Simulation summary

[PET-MAD-S 1.6 (machine-learned potential)] L12 Rh₃Ti, uniaxial [111] strain of +1.5%: mean atomic volume = 14.1 A^3/atom; vs measured: unstrained Rh3Ti (Pm-3m): volume 13.96 Å³/atom (diffraction)
[GGA-PBEsol] triclinic ordered PbHf₀.₅Ti₀.₅Se₃ (P-1): mean atomic volume = 25.4 A^3/atom
[GGA-PBEsol] cubic Cs₂O (cesium oxide) (Fm-3m): mean atomic volume = 29.6 A^3/atom; vs measured: Cs2O (R-3m): volume 33.10 Å³/atom (diffraction)
[LDA] monoclinic Ga₂Te₃ (gallium telluride) (C2/m): mean atomic volume = 29.1 A^3/atom